Simulation summary

PBEsol gives PtAlO4 (space group Cmmm) a V/N of 10 Å³ per atom.

LDA gives Zn2HgCdS4 (space group #160) a V/N of 21 Å³ per atom.

PBEsol+D3 gives CaF2 (space group P42/mnm) a V/N of 15 Å³ per atom. In experiments on CaF2 (Fm-3m), the volume is 13.59 Å³/atom (298 K, diffraction).

r²SCAN gives BaPdGe3 (space group Fmm2) a V/N of 22 Å³ per atom.

HSE06+D3 predicts that C2INO (space group #2) (pressurized to 8 GPa) has a V/N of 15 Å³ per atom.

optB88-vdW gives pyrite-type PtO2 (remark: doubtful: the cell isn't fully relaxed) a V/N of 10 Å³ per atom.

LDA predicts that TaLaN2O (space group #42) has a V/N of 13 Å³ per atom.

HSE06 predicts that Pt4Ti3 (space group #139) (-0.8% strain applied along the [100] axis) has a V/N of 16 Å³ per atom.

HISS+SOC gives Cd2NaKAs2 (space group #99) a V/N of 26 Å³ per atom.

PBEsol predicts that YAlIn2F8 (space group P-1) has a V/N of 16 Å³ per atom.

PET-OMat-S (machine-learned potential) predicts that TaP (space group P-62m) has a V/N of 18 Å³ per atom.

r2SCAN+D3(BJ) gives K2MgH3F (space group Immm) a V/N of 15 Å³ per atom.

r²SCAN predicts that MnGeF6 (space group P-1) has a V/N of 13 Å³ per atom.

r²SCAN gives Hf5Ti2C7 (space group #160) a V/N of 15 Å³ per atom.

PBEsol predicts that SnSiP2 (space group #122) has a V/N of 21 Å³ per atom.

LDA gives CdPb4STe4 (space group #166) a V/N of 30 Å³ per atom.

r²SCAN predicts that LiF ((110) in-plane biaxial strain of -0.8%) has a V/N of 8 Å³ per atom. Measurements on unstrained LiF (Fm-3m) find a volume of 8.17 Å³/atom (diffraction).

MACE-MPA-0 (machine-learned potential) predicts that CoCuP (space group #216) has a V/N of 12 Å³ per atom.

M06-SX predicts that zincblende BeS (space group #216) (+1% strain applied along the [001] axis) has a V/N of 14 Å³ per atom.

r2SCAN+SOC predicts that Pd3TeSe (space group #146) has a V/N of 20 Å³ per atom.

HSE06 gives ScAg2BO4 (space group #82) a V/N of 12 Å³ per atom.

MS-PBEl gives Pt2SrBaGe6 (space group #38) a V/N of 21 Å³ per atom.

MACE-MPA-0 (machine-learned potential) predicts that Pb2RuMgO6 (space group #12) has a V/N of 13 Å³ per atom.

HISS gives La4Mg3Ga (space group R-3m) (at 3 GPa) a V/N of 28 Å³ per atom.